Computed values

hexagonal tungsten(VI) oxide in P6/mmm
functional: r²SCAN+rVV10
computed widest gap near the Fermi level: 0.969 eV
computed gap between filled and empty levels: 0.969 eV
measured: WO3 (hexagonal, P6/mmm): band gap = 2.74 eV (nanostructure, UV-vis diffuse reflectance)

orthorhombic iron disilicide
functional: HSE
computed widest gap near the Fermi level: 1.649 eV
computed gap between filled and empty levels: 1.649 eV
measured: band gap = 0.88 eV (thermal gap extrapolated to 0 K, intrinsic resistivity)

germania in Pna2₁, neutral interstitial H atom (Hᵢ), 24-atom supercell
functional: r²SCAN
computed widest gap near the Fermi level: 3.963 eV
computed gap between filled and empty levels: 0.000 eV
measured: undoped GeO2 (rutile, P42/mnm): band gap = 4.6 eV (single crystal, spectroscopic ellipsometry)

CdZn₃S₃Se in Amm2, neutral Zn-on-Cd antisite defect (Zn_Cd), 32-atom supercell
functional: HSE
computed widest gap near the Fermi level: 2.283 eV
computed gap between filled and empty levels: 2.283 eV

ordered AlP₀.₈Sb₀.₂ in R3m, substitutional S on the P site (S_P) (site 1 of 4), 1/12 substitution
functional: HSE
computed widest gap near the Fermi level: 0.508 eV
computed gap between filled and empty levels: 0.000 eV

Hf₃S₂Se₃Te in Cm
functional: HSE06+D3(BJ)
computed widest gap near the Fermi level: 0.687 eV
computed gap between filled and empty levels: 0.687 eV

orthorhombic copper germanate in Pmma, substitutional Te on the Ge site (Te_Ge), 1/6 substitution
functional: HSE12s
remark: not the ground state
computed widest gap near the Fermi level: 2.998 eV
computed gap between filled and empty levels: 2.998 eV
net spin moment of the cell: 6 μB
largest spin moment on one atom: 0.836 μB
measured: undoped CuGeO3 (Pmma): optical gap = 3.5 eV (roughly, at an unstated temperature, from the absorption edge)

YVO4 in I41/amd, W substituting for Y, 1 in 6
functional: HSE
computed widest gap near the Fermi level: 2.571 eV
computed gap between filled and empty levels: 0.000 eV
measured: undoped YVO4 (zircon, I41/amd): band gap = 3.8 eV (single crystal, optical absorption and reflectance)

ordered In₀.₅Ga₀.₅Se in P3m1
functional: HSE03
computed widest gap near the Fermi level: 1.104 eV
computed gap between filled and empty levels: 1.104 eV

Ga3AlP2Sb2 in Pmm2
functional: HSE
computed widest gap near the Fermi level: 0.992 eV
computed gap between filled and empty levels: 0.992 eV

RaSrBr4 in R-3m, Na substituting for Sr, 1 in 4
functional: HSE
remark: doubtful: the moment doesn't fit the electron count, so bands are partly filled on this k-mesh
computed widest gap near the Fermi level: 4.992 eV
computed gap between filled and empty levels: 0.000 eV
net spin moment of the cell: 0.758 μB
largest spin moment on one atom: 0.065 μB

TiMo2Se2Te4 in P3m1, neutral Te vacancy (site 1 of 4), 36-atom cell
functional: HSE
computed widest gap near the Fermi level: 0.278 eV
computed gap between filled and empty levels: 0.278 eV
net spin moment of the cell: 0.000 μB
largest spin moment on one atom: 0.061 μB

K2Sn2S5 in C2/c, neutral S vacancy (site 3 of 3), 36-atom cell
functional: RS-DDH
computed widest gap near the Fermi level: 2.510 eV
computed gap between filled and empty levels: 2.510 eV
measured: undoped K2Sn2S5 (monoclinic, C2/c): band gap = 2.36 eV

stannite Cu₂ZnSiTe₄ in I4̄2m, substitutional Bi on the Zn site (Bi_Zn), 1/4 substitution
functional: HSE
computed widest gap near the Fermi level: 0.249 eV
computed gap between filled and empty levels: 0.000 eV
measured: undoped Cu2ZnSiTe4 (stannite, I-42m): band gap = 1.47 eV (300 K, direct)

AgRhGeS4 in Imma
functional: r²SCAN+rVV10
computed widest gap near the Fermi level: 0.980 eV
computed gap between filled and empty levels: 0.980 eV

Ba₄As₂ClI in P2/m, substitutional S on the Cl site (S_Cl), 1/4 substitution
functional: HSE
computed widest gap near the Fermi level: 1.067 eV
computed gap between filled and empty levels: 0.596 eV
net spin moment of the cell: 1 μB
largest spin moment on one atom: 0.508 μB

Zn₈S₃Se₃Te₂ in P3m1, neutral S monovacancy (V_S) (site 2 of 3), 48-atom supercell
functional: r²SCAN
computed widest gap near the Fermi level: 0.735 eV
computed gap between filled and empty levels: 0.735 eV

zinc metasilicate in Ibam, substitutional Bi on the Si site (Bi_Si), 1/8 substitution
functional: DD-RSH-CAM
remark: doubtful
computed widest gap near the Fermi level: 4.149 eV

ordered Ge₁.₅Si₁.₅N₄ in R3, substitutional Bi on the Ge site (Bi_Ge), 1/6 substitution
functional: HSE
computed widest gap near the Fermi level: 1.278 eV
computed gap between filled and empty levels: 0.961 eV
net spin moment of the cell: 1 μB
largest spin moment on one atom: 0.233 μB

Sc₂Ga₃Al₃N₈ in Pm, neutral N monovacancy (V_N) (next to 1 Al and 3 Sc), 32-atom supercell
functional: GGA-PBEsol
remark: doubtful: two programs disagree under PBEsol
computed widest gap near the Fermi level: 0.872 eV
computed gap between filled and empty levels: 0.152 eV

strontium dialuminate in C2/c, substitutional Hg on the Al site (Hg_Al) (site 1 of 2), 1/16 substitution
functional: HSE
computed widest gap near the Fermi level: 3.727 eV
computed gap between filled and empty levels: 1.499 eV
net spin moment of the cell: 1 μB
largest spin moment on one atom: 0.231 μB
measured: SrAl4O7 (C2/c): optical gap = 5.11 eV (powder, doped with 15% Dy3+, combustion synthesis, UV absorption)

Bi₃SbS₃Te₃ in Cm, substitutional P on the S site (P_S) (next to 3 Bi), 1/9 substitution
functional: DFT-LDA
computed widest gap near the Fermi level: 0.216 eV
computed gap between filled and empty levels: 0.000 eV

CuInSiSe₄ in I4̄, neutral Cu-on-In antisite defect (Cu_In), 35-atom supercell
functional: DFT-LDA
computed widest gap near the Fermi level: 0.900 eV
computed gap between filled and empty levels: 0.000 eV

Tl2MnSnTe4 in I-42m
functional: HSE
remark: not the ground state
computed widest gap near the Fermi level: 0.951 eV
computed gap between filled and empty levels: 0.951 eV
largest spin moment on one atom: 4.641 μB